First-principles data

Within HSE, tetragonal SrMnCoP2 (I-4m2, #119) is found to have a volume of 16.2 Å^3/atom.
Within PET-OMat-S (machine-learned potential), rhombohedral GaAl2BP4 (R3m, #160) (+1.2% (0001) biaxial strain) is found to have a volume of 18.9 Å^3/atom.
tetragonal Au3InSb2 (I4/mmm, #139) was studied in GGA-PBEsol, where its volume equals 22.5 Å^3/atom.
Within MACE-MPA-0 (machine-learned potential), tetragonal Ti3Mn2Fe (P4/mmm, #123) is found to have a volume of 13.1 Å^3/atom.
tetragonal cobalt distannide (I4/mcm, #140) (-3% strain applied along the [110] axis) was studied in LDA, where its volume equals 17.1 Å^3/atom. Experiment gives unstrained CoSn2 (I4/mcm) a volume of 18.42 Å³/atom (diffraction).
Within MS1, rhombohedral tin telluride is found to have a volume of 31.7 Å^3/atom. In the lab, SnTe (Fm-3m) shows a volume of 31.55 Å³/atom (diffraction).
monoclinic ZnTeO4 (P2/c, #13) (4 GPa) was studied in PET-OMat-S+D3(BJ) (machine-learned potential), where its volume equals 11.1 Å^3/atom.
rhombohedral Ba2OS (R-3m, #166) was studied in optB88-vdW, where its volume equals 26.6 Å^3/atom.
Within SevenNet-0 (machine-learned potential), monoclinic In2SbGaAlAs5 (Cm, #8) is found to have a volume of 27.7 Å^3/atom.
tetragonal FePt2Cd (P4/mmm, #123) was studied in optB88-vdW, where its volume equals 15.8 Å^3/atom.
Within r2SCAN+SOC, monoclinic tellurium dioxide (C2, #5) is found to have a volume of 15.9 Å^3/atom. When TeO2 (P41212) is measured, the volume is 14.70 Å³/atom (diffraction).
tetragonal potassium tellurate (I4/mmm, #139) was studied in SevenNet-l3i5 (machine-learned potential), where its volume equals 15.8 Å^3/atom. In experiments on K2TeO4 (Pnma), the volume is 18.52 Å³/atom (diffraction).